Q: What does PBE give for PrPd₂Sb₂ in I4/mmm (using the PrNi₂Sb₂ cell parameters)?
A: The mean nearest-neighbour distance is 2.732 Å and the average nearest-neighbor distance at the 4-coordinate Pd site is 2.576 Å.

Q: What does PET-MAD-S 1.6 (machine-learned potential) give for WO3 in P4/nmm (+1.6% biaxial strain in the (001) plane, other dimensions held)?
A: The strain-induced change in total energy is 10.35 meV/atom and the average in-plane stress (σxx + σyy)/2 (tensile > 0) is 7.250 GPa.

Task: estimate the rigid-ion Morse (force field) result for a nanosheet of NiO (ε_biax = +0.75% in plane).
Answer: strain-induced change in total energy 2.328 meV/atom and average in-plane stress (tensile positive) 1.212 N/m

Task: estimate the HSE06 result for NaSrIn₃P₄ in P4̄3m (+2% equibiaxial strain in (001)).
Answer: calculated energy gap 0.80 eV

Q: What does SCAN give for IrCoAl₂ in P4/mmm?
A: The density of states within about 0.2 eV of the Fermi energy is 0.216 states/eV per atom, the average Fermi velocity is 6.485 10⁵ m/s, the spin polarization ratio near the Fermi energy is 33.99 % and the largest local magnetic moment (spin contribution) is 0.639 μB.

Task: estimate the PBE result for WMoCSi in P3m1.
Answer: volume 12.7 Å3/atom

Task: estimate the LDA result for SnZnO₂ in Cm.
Answer: calculated energy gap 1.38 eV

Q: What does PBEsol give for Cu₂MnSn in Ama2 (+1.5% strain applied along the [100] axis) (remark: not the ground state)?
A: The magnetic moment per atom is 0.69 μ_B/atom.
Measurements on unstrained Cu2MnSn (Fm-3m) find a saturation moment per atom of 1.02 μB (printed as average moment per Mn atom).

Q: What does PW91 give for cubic VN?
A: The calculated energy gap is 0.00 eV.
Experimentally, it has a band gap of 0 eV (NaCl type, a metal, no gap).

Task: estimate the PBEsol result for ordered In₀.₅Sc₀.₅N in P3m1.
Answer: volume 14.8 Å3/atom

Task: estimate the PBE+D3(BJ) result for 6H-CdI₂ in P3m1.
Answer: density ρ 5.724 g/cm^3, mean nearest-neighbour distance 3.001 Å, unit-cell edge length a 4.245 Å, unit-cell parameter c 20.43 Å and d_min(Cd–any atom) 3.000 Å
In the lab, CdI2 (phase not stated) shows a density of 5.7 g/cm³ (298 K).

Task: estimate the PBEsol result for TaNb₂P₃ in Cm.
Answer: formation energy from the elements -1.08 eV atom⁻¹

Task: estimate the LDA result for ordered TiSi₀.₇₅Ge₀.₂₅ in Cmmm.
Answer: longest Si bond length in the first coordination shell 2.823 Å

Task: estimate the PW91 result for β-AgI in P6₃mc.
Answer: calculated direct gap Eg,dir 1.332 eV
When it is measured, the band gap is 2.8 eV (wurtzite, 300 K).

Task: estimate the PET-MAD-S 1.6 (machine-learned potential) result for 14H-SiC (+1.6% strain applied along the [112̄0] axis).
Answer: volume 10.5 Å3/atom
Measurements on unstrained SiC (P3m1) find a volume of 10.35 Å³/atom (diffraction).

Q: What does LDA give for Sn₃NiTe₄ in R3m?
A: The formation energy from the elements is -0.10 eV atom⁻¹.

Q: What does PBEsol give for GeSi11C2 in R3m (-2.4% biaxial strain in the (0001) plane)?
A: The volume is 16.7 Å3/atom.

Task: estimate the r²SCAN result for B₅Al₃N₈ in P3m1.
Answer: volume 7.6 Å3/atom

Q: What does PBEsol give for Li₅TiNAs₂ in P4/mmm?
A: The single-crystal elastic constant C33 is 228.9 GPa, the single-crystal elastic constant C44 is 53.80 GPa, the Poisson's ratio νH in the Hill approximation is 0.188, the polycrystalline longitudinal sound velocity is 6.340 km/s, the vt (polycrystal) is 3.931 km/s and the elastic Debye temperature θD is 543.3 K.

Task: estimate the SCAN result for CuPt-ordered InGaAs2 in R3m (+1.5% uniaxial strain along [0001]).
Answer: strain-induced change in total energy 1.804 meV/atom and uniaxial stress (tension positive) 1.658 GPa

Task: estimate the GFN1-xTB (tight binding) result for TiMo₃S₄Se₄ in Pm (remark: doubtful: it relaxed to a cell whose proportions differ from the given one's by over 8%).
Answer: calculated energy gap 0.00 eV

Task: estimate the MS2 result for a nanosheet of CrSBr.
Answer: magnetic moment per atom 1.00 μ_B/atom

Task: estimate the PBEsol result for Mo₂C in Pbcn.
Answer: formation energy from the elements -0.21 eV atom⁻¹
Measurements on it find a formation enthalpy of -52.3 kJ/mol (orthorhombic, 298 K).

Q: What does r²SCAN give for a nanosheet of PtSe₂ (using the HfSe₂ cell parameters)?
A: The lowest zone-centre optic mode frequency (negative when imaginary) is 175.5 cm⁻¹.